Crystal	Space group	System	Functional	Calculated width of the largest electronic gap close to E_F [eV]	Calculated energy separation between the highest filled and lowest empty states [eV]	measured
H2HgNCl	Pmma	-	GW (G0W0@r2SCAN)	4.495	4.495	-
In3GaAl3N7	R3m	neutral N vacancy (site 5 of 7), 42-atom cell	DFT-HSE06	1.384	0.000	-
Ga4Ag4Mg4Se11I	Cm	-	DFT-r2SCAN	0.601	0.000	-
AlGa5P4As2	Pm	lead incorporated on the gallium sublattice (site 3 of 5), x_Pb = 20%	DFT-HSE06	0.622	0.000	-
ZnAl2O4 spinel	Fd-3m	Rh substituting for Al, 1 in 8	M08-HX	8.078	8.078	-
orthorhombic SnCd2O4	-	-	DD-RSH-CAM	3.102	3.102	-
Tl4PbTe3	I4/mcm	-	DFT-HSE06	0.438	0.438	band gap 0.19 eV (tetragonal, single crystal, ellipsometry / UV-vis diffuse reflectance)
In2Si2O7	C2/m	gold incorporated on the indium sublattice, 1 of 6 replaced	DFT-HSE06	2.744	2.744	-
KB2SbO6	R-3	Ti substituting for Sb, 1 in 4	vdW-DF2	2.982	0.120	-
Zn3CdBe3S7	R3m	neutral lithium interstitial, 42-atom simulation cell	r2SCAN+D4	2.329	0.000	-
ZnHg4Cd3S8	Pm	neutral copper interstitial, 32-atom simulation cell	DFT-HSE06	1.183	0.000	-
AlRuSrO6	P312	neutral oxygen vacancy, 27-atom simulation cell	Hartree-Fock	9.287	9.287	-